{"formula": "ZnCd6S2Se5", "sg": "R3m", "xc": "PET-OMAD-S (machine-learned potential)", "remark": "without LO-TO splitting", "highest phonon wavenumber at q = 0 (without LO–TO splitting) [cm-1]": 282}
{"formula": "Ga3CdCa", "sg": "F222", "xc": "PET-MAD-S 1.6 (machine-learned potential)", "volume [Å³ per atom]": 20.9}
{"formula": "InPd3", "sg": "Pm-3m", "case": "+0.8% uniaxial strain along [110]", "xc": "WC", "lowest zone-centre optic mode frequency (negative when imaginary) [cm-1]": 117.2}
{"formula": "KrH2", "sg": "P42/mnm", "xc": "rVV10", "volume [Å³ per atom]": 25.0}
{"formula": "GeBi2SeTe3", "sg": "R3m", "case": "+2.4% biaxial strain in the (11-20) plane", "xc": "rVV10", "lowest zone-centre optic mode frequency (negative when imaginary) [cm-1]": 24.27}
{"formula": "InTa8", "sg": "I4/mmm", "xc": "DFT-PBEsol", "DOS within ~0.2 eV of EF [states/eV per atom]": 0.960, "elastic modulus C11 [GPa]": 205.3, "elastic modulus C12 [GPa]": 211.8, "elastic modulus C13 [GPa]": 153.7, "elastic modulus C33 [GPa]": 269.6, "elastic modulus C44 [GPa]": 92.88}
{"formula": "AlTa8", "sg": "I4/mmm", "case": "+1% biaxial strain in the (001) plane, other dimensions held", "xc": "DFT-r2SCAN", "remark": "without LO-TO splitting", "highest phonon wavenumber at q = 0 (without LO–TO splitting) [cm-1]": 296}
{"formula": "ZnCdMg2SeS3", "sg": "Cm", "xc": "DFT-PBEsol", "G_VRH [GPa]": 19.97, "Young's modulus (Voigt–Reuss–Hill average) [GPa]": 53.95, "highest zone-center phonon frequency of the computed cell [cm-1]": 342.9, "alloy formation enthalpy from the I-42m parent compounds Mg2CdZnSe4 and Mg2CdZnS4 [meV atom⁻¹]": 3.642, "polycrystalline Poisson's ratio ν (Hill average)": 0.351, "polycrystalline P-wave velocity [km/s]": 4.891}
{"formula": "TiTa2SiC4", "sg": "P3m1", "xc": "DFT-HSE06", "volume [Å³ per atom]": 12.8}
{"formula": "cubic BP", "case": "-3.6% biaxial strain in the (111) plane, other dimensions held", "xc": "GFN1-xTB (tight binding)", "computed energy band gap [eV]": 1.83, "measured": "unstrained BP (adamantine, F-43m): band gap = 2.0 eV (300 K)"}
{"formula": "GeSi4", "sg": "I-4m2", "xc": "DFT-r2SCAN", "remark": "without LO-TO splitting", "highest phonon wavenumber at q = 0 (without LO–TO splitting) [cm-1]": 503}
{"formula": "CdMgS2", "sg": "I-42d", "xc": "DFT-PBEsol", "ε(0)": 7.9}
{"formula": "Bi2SnCdK2", "sg": "P3m1", "xc": "DFT-HSE06", "lowest zone-centre optic mode frequency (negative when imaginary) [cm-1]": 17.18}
{"formula": "GaAgPd2", "sg": "I4/mmm", "xc": "DFT-PBEsol", "DOS within ~0.2 eV of EF [states/eV per atom]": 0.244, "average vF [10⁵ m/s]": 10.27, "G_VRH [GPa]": 25.49, "Young's modulus (Voigt–Reuss–Hill average) [GPa]": 72.76, "elastic modulus C11 [GPa]": 175.4, "elastic modulus C12 [GPa]": 170.9}
{"formula": "K3SH", "sg": "Pm-3m", "xc": "SCAN+rVV10", "formation energy from the elements [eV/atom]": -0.84}
{"formula": "VFeCoSi", "sg": "F-43m", "xc": "r2SCAN-L", "volume [Å³ per atom]": 11.1}
{"formula": "LaCO3F", "sg": "P-62m", "xc": "SevenNet-0 (machine-learned potential)", "formation energy from the elements [eV/atom]": -2.77}
{"formula": "Ca3Lu4O9", "sg": "R32", "xc": "DFT-HSE06", "density ρ [g cm⁻³]": 6.897, "average nearest-neighbor distance [Å]": 2.190, "cell length a [Å]": 5.721, "c lattice constant [Å]": 24.57, "avg. 1NN shell distance (Ca site) [Å]": 2.411}
{"formula": "CaNiGa2", "sg": "Cmcm", "xc": "r2SCAN+rVV10", "DOS within ~0.2 eV of EF [states/eV per atom]": 0.423}
{"formula": "AsSeCl", "sg": "P3m1", "case": "+3% biaxial strain in the (0001) plane", "xc": "HSE06+D3", "strain component in the direction normal to (0001) [%]": -2.021}
{"formula": "Rh2MgSi", "sg": "P4/mmm", "xc": "DFT-PBEsol", "DOS within ~0.2 eV of EF [states/eV per atom]": 0.367, "average vF [10⁵ m/s]": 4.888, "G_VRH [GPa]": 71.07, "Young's modulus (Voigt–Reuss–Hill average) [GPa]": 185.5, "elastic modulus C11 [GPa]": 333.5, "elastic modulus C12 [GPa]": 94.38}
{"formula": "Pb2K2O3", "sg": "I213", "xc": "DFT (LDA)", "volume [Å³ per atom]": 19.8, "measured": "volume = 21.31 Å³/atom (diffraction)"}
{"formula": "Ni2B", "sg": "I4/mcm", "case": "at 8 GPa", "xc": "DFT-r2SCAN", "DOS within ~0.2 eV of EF [states/eV per atom]": 0.564}
{"formula": "SrZn2GaSi", "sg": "I4mm", "case": "+1.6% uniaxial strain along [100]", "xc": "MACE-MPA-0 (machine-learned potential)", "lowest zone-centre optic mode frequency (negative when imaginary) [cm-1]": 54.50}
{"formula": "full-Heusler Ru2MnSb", "xc": "LDA (VWN)", "computed energy band gap [eV]": 0.00}
{"formula": "SnCu2Ag", "sg": "I-4m2", "case": "on the lattice of AgCu2Al", "xc": "r2SCAN+SOC", "DOS within ~0.2 eV of EF [states/eV per atom]": 0.222, "average vF [10⁵ m/s]": 11.21}
{"formula": "AlCdAuS3", "sg": "Cm", "xc": "DFT-HSE06", "formation energy from the elements [eV/atom]": -0.71}
{"formula": "Mg5Se4Te", "sg": "R3m", "xc": "DFT (LDA)", "formation energy from the elements [eV/atom]": -1.15}
{"formula": "CuAgBa2S4", "sg": "P4/mmm", "xc": "DFT-HSE06", "DOS within ~0.2 eV of EF [states/eV per atom]": 0.258}
{"formula": "In2TeSe", "sg": "Ima2", "xc": "N12", "volume [Å³ per atom]": 29.5}
{"formula": "2H-ScCuO2", "sg": "P63/mmc", "case": "+2.25% shear strain between [0001] and [11-20]", "xc": "DFT-HSE06", "computed minimum direct band gap [eV]": 3.773, "measured": "unstrained ScCuO2 (3-layer polytype, R-3m): optical gap = 3.88 eV (powder, UV-vis absorption spectra)"}
{"formula": "scheelite-type WBaO4", "sg": "I41/a", "xc": "DFT-PBEsol", "computed energy band gap [eV]": 4.70}